With WC, we obtain for Ti4CuGaC2 in P-6m2, hexagonal (remark: doubtful: it includes the strain energy of another functional's geometry) a formation energy of -0.7 eV/atom.

Calculations on Hf2ZrSe6 in R-3, rhombohedral with rVV10 yield a frequency of the lowest Γ-point optical mode (negative values denote imaginary frequencies) of 50.78 cm^-1.

Calculations on pyrochlore In2Si2O7 with WC (remark: doubtful: it includes the strain energy of another functional's geometry) yield a formation energy of -2.2 eV/atom.

With PBEsol, we obtain for CaRu2Ge2 in I4/mmm a c-axis resistivity–mean free path product of 39.37 10⁻¹⁶ Ω m².

With r2SCAN0, we obtain for SrThI6 in R-3, rhombohedral a computed energy band gap of 5.2 eV.

As measured, P (orthorhombic A17 black phosphorus, Cmce) at ambient pressure has a highest zone-centre phonon of 467 cm⁻¹ (Raman). Calculations on white P in P-1 (at 1 GPa) with rVV10 (remark: without LO-TO splitting) yield a highest optical phonon frequency at Γ of 583 cm^-1.

With r2SCAN, we obtain for V5Mo3 in Pmm2, orthorhombic an electron-phonon coupling strength λ of 0.665 and an electron MFP at 300 K of 4.383 nm.

With optB86b-vdW, we obtain for ordered W0.625Mo0.375 in P4/mmm, tetragonal a density of electronic states g(E) within roughly 0.2 eV on either side of the Fermi level of 0.485 states/eV per atom.

With r2SCAN, we obtain for B2Al2NAsP2 in C2, monoclinic a formation energy of -0.4 eV/atom.

With PBEsol, we obtain for DyTi2Co2 in Fmmm a mean atomic volume of 16 Å3/atom.

With PBEsol, we obtain for Ba3SeTe2 in Immm, orthorhombic a transverse elastic wave velocity in the polycrystal of 1.919 km s⁻¹ and a Debye temperature from elastic constants of 186.5 K.

With N12, we obtain for ordered Al2As0.5Sb0.5Bi in P2/m, monoclinic a mean atomic volume of 22 Å3/atom.

Calculations on HgGa2Se2Te2 in C2 with LDA yield a frequency of the lowest Γ-point optical mode (negative values denote imaginary frequencies) of 44.64 cm^-1.

Calculations on LaScAsTe in R3m, rhombohedral with r2SCAN yield a density of electronic states g(E) within roughly 0.2 eV on either side of the Fermi level of 0.672 states/eV per atom, an average v_F of 2.919 10⁵ m/s, a directionally averaged bare plasma frequency of 2.682 eV, an unscreened plasma energy in the basal plane of 3.110 eV, a Drude plasma energy ħω_p along the c axis of 1.495 eV and a direction-averaged ρλ of 23.04 10⁻¹⁶ Ω m².

With HISS, we obtain for stannite Cu2ZnGeTe4 (uniaxially strained by -3% along [110]) a mean atomic volume of 27 Å3/atom.

Calculations on BaAg2TiF8 in P2/m, monoclinic ((100)-plane biaxial strain: +1.5%) with r2SCAN+rVV10 yield a mean atomic volume of 15 Å3/atom.